{"compound": "gold indium oxide AuInO3", "space_group": "C2/c", "system": "biaxially strained by -1% in the (010) plane", "method": "PBE", "remark": "doubtful", "hole conductivity effective mass (directional harmonic mean) [mₑ]": 1.790}
{"compound": "BaCaPd4Bi4", "space_group": "I4/mmm", "method": "vdW-DF-C09", "average DOS within approximately ±0.2 eV of the Fermi level [states/eV per atom]": 0.519}
{"compound": "Ag2NiGeO4", "space_group": "Pmm2", "system": "biaxially strained by +1% in the (001) plane", "method": "PBEsol", "longest O bond length in the first coordination shell [Å]": 1.999, "lattice strain Δd/d0 of the (001) planes [%]": -1.404}
{"compound": "NiPb2 intermetallic", "space_group": "Pnnm", "system": "at the lattice parameters of NiSb2", "method": "PBE", "mean NN distance [Å]": 2.521, "average distance from the Pb site to its 4 nearest neighbors [Å]": 2.706}
{"compound": "Fe2SeTe", "space_group": "P-3m1", "method": "PBEsol", "near-EF spin polarization [%]": -40.02, "maximum atom-resolved spin moment [μB]": 2.741}
{"compound": "tin germanide Sn3Ge5", "space_group": "Pm", "system": "biaxially strained by +1% in the (001) plane, cell otherwise fixed", "method": "GFN1-xTB (tight binding)", "strain energy Es [meV atom⁻¹]": 1.747, "mean biaxial stress (tension positive) [GPa]": 1.050}
{"compound": "NiAg3 intermetallic", "space_group": "P4/mmm", "system": "-1.5% strain along the [110] axis, no transverse cell relaxation", "method": "LAK", "remark": "doubtful", "average DOS within approximately ±0.2 eV of the Fermi level [states/eV per atom]": 0.480}
{"compound": "LaAlSi2O7", "space_group": "C2", "method": "revTPSS", "remark": "doubtful: it includes the strain energy of another functional's geometry", "enthalpy of formation [eV atom⁻¹]": -3.0}
{"compound": "tungsten molybdenum rhenium telluride W2MoReTe8", "space_group": "Pm", "system": "ε_[100] = +1.6%, uniaxial", "method": "PBE+D3(BJ)", "unit-cell edge length a [Å]": 6.396, "b-axis lattice constant [Å]": 3.434, "cell length c [Å]": 13.53, "density [g/cc]": 9.381, "mean NN distance [Å]": 2.720, "shortest center-to-vertex distance in the W coordination polyhedron [Å]": 2.706}
{"compound": "lead tin hafnium sulfide Pb2SnHfS6", "space_group": "Amm2", "system": "at the lattice parameters of Pb2SnTiS6", "method": "r²SCAN", "remark": "doubtful", "hole conductivity effective mass (directional harmonic mean) [mₑ]": 1.607}
{"compound": "indium aluminum gallium antimonide In2AlGaSb4", "space_group": "P3m1", "method": "PET-OMAD-S (machine-learned potential)", "bulk elastic modulus [GPa]": 45}
{"compound": "calcium nickel phosphide CaNi2P2", "space_group": "I4/mmm", "method": "PBEsol", "bulk resistivity × MFP, c direction [10⁻¹⁶ Ω m²]": 9.730}
{"compound": "iron(II) iodide", "system": "nanosheet, uniaxial strain εxx = +2%, x ∥ shortest lattice vector", "method": "LDA", "average DOS within approximately ±0.2 eV of the Fermi level [states/eV per atom]": 1.345, "near-EF spin polarization [%]": -96.19, "maximum atom-resolved spin moment [μB]": 3.234}
{"compound": "magnesium cadmium telluride MgCdTe2", "space_group": "P4/mmm", "system": "ε_[001] = -0.5%, uniaxial", "method": "LDA", "average lateral strain [%]": 0.129}
{"compound": "platinum iridium nickel silicide PtIrNi2Si4", "space_group": "Pm", "method": "PBEsol", "density [g/cc]": 9.641, "mean NN distance [Å]": 2.345, "unit-cell edge length a [Å]": 5.277, "b-axis lattice constant [Å]": 3.473, "cell length c [Å]": 5.799, "β angle of the conventional unit cell [deg]": 90.27}
{"compound": "tungsten molybdenum sulfide W2MoS6", "space_group": "Cm", "system": "biaxially strained by -1.2% in the (001) plane", "method": "PBE+D3(BJ)", "calculated energy band gap [eV]": 0.8}
{"compound": "InAl2N3", "space_group": "Cm", "system": "-0.8% biaxial strain in the (100) plane", "method": "PBE", "effective mass of electrons [mₑ]": 0.22}
{"compound": "zinc metasilicate", "space_group": "R3m", "method": "PBE+D3(BJ)", "enthalpy of formation [eV atom⁻¹]": -1.7, "lab value": "ZnSiO3 (orthorhombic, Pbca): formation enthalpy -1232 kJ/mol, or -2.554 eV/atom"}
{"compound": "cesium rubidium bismuth fluoride Cs2RbBiF6", "space_group": "Fm-3m", "system": "at the lattice parameters of Cs2RbYF6", "method": "PET-MAD-S 1.6 (machine-learned potential)", "remark": "without LO-TO splitting", "highest-frequency Γ mode without LO–TO splitting [cm-1]": 477}
{"compound": "LaTiO2S", "space_group": "P4/mmm", "system": "pressurized to 6 GPa", "method": "PBE", "calculated energy band gap [eV]": 0.0}
{"compound": "InB3P4", "space_group": "P-43m", "method": "WC", "cell volume per atom [Å^3/atom]": 15}
{"compound": "tungsten molybdenum rhenium sulfide W2MoReS8", "space_group": "P-6m2", "system": "biaxially strained by +2% in the (0001) plane", "method": "PBE+D3(BJ)", "unit-cell edge length a [Å]": 3.212, "cell length c [Å]": 23.86, "density [g/cc]": 7.061, "mean NN distance [Å]": 2.410, "shortest center-to-vertex distance in the S coordination polyhedron [Å]": 2.387, "longest S bond length in the first coordination shell [Å]": 2.421}
{"compound": "platinum telluride PtTe", "space_group": "R-3m", "method": "PBE+D3(BJ)", "enthalpy of formation [eV atom⁻¹]": -0.3}
{"compound": "niobium molybdenum rhenium sulfide Nb2MoReS8", "space_group": "Pmm2", "system": "ε_[100] = +0.8%, uniaxial", "method": "PBE+D3(BJ)", "unit-cell edge length a [Å]": 3.230, "b-axis lattice constant [Å]": 11.92, "cell length c [Å]": 5.544, "density [g/cc]": 5.637, "mean NN distance [Å]": 2.408, "shortest center-to-vertex distance in the Nb coordination polyhedron [Å]": 2.439}
{"compound": "zirconium zinc silicide ZrZnSi", "space_group": "P-62m", "method": "r²SCAN", "average DOS within approximately ±0.2 eV of the Fermi level [states/eV per atom]": 0.274}
{"compound": "Al2BiSe4", "space_group": "P4/nnc", "system": "on the lattice of Ga2BiSe4", "method": "LDA", "calculated minimum direct energy gap [eV]": 2.299}
{"compound": "manganese selenide", "space_group": "P63/mmc", "system": "biaxially strained by +3.6% in the (11-20) plane", "method": "PBEsol", "remark": "not the ground state", "cell volume per atom [Å^3/atom]": 18, "lab value": "unstrained MnSe (P63mc): volume 24.70 Å³/atom (diffraction)"}
{"compound": "TiGeSi", "space_group": "Fdd2", "method": "PW91", "average DOS within approximately ±0.2 eV of the Fermi level [states/eV per atom]": 0.345}
{"compound": "barium calcium titanium oxide BaCaTi2O6", "space_group": "P4/mmm", "system": "biaxially strained by -1.2% in the (110) plane", "method": "PET-OMat-S (machine-learned potential)", "strain energy Es [meV atom⁻¹]": 3.945, "mean biaxial stress (tension positive) [GPa]": -4.330}
{"compound": "strontium vanadium oxide Sr4V2O9", "space_group": "P63/m", "method": "PBE+U", "cell volume per atom [Å^3/atom]": 15}
{"compound": "Ge3SSeTe", "space_group": "I4mm", "method": "PBEsol", "enthalpy of formation [eV atom⁻¹]": -0.2}
{"compound": "Cu2Al3 intermetallic", "space_group": "P-3m1", "system": "biaxially strained by -1.6% in the (0001) plane", "method": "PBE", "unit-cell edge length a [Å]": 4.076, "cell length c [Å]": 5.081, "density [g/cc]": 4.726, "mean NN distance [Å]": 2.479, "shortest center-to-vertex distance in the Cu coordination polyhedron [Å]": 2.476, "longest Cu bond length in the first coordination shell [Å]": 2.870, "lab value": "unstrained Cu2Al3 (P-3m1): a = 4.106, c = 5.094 Å (powder)"}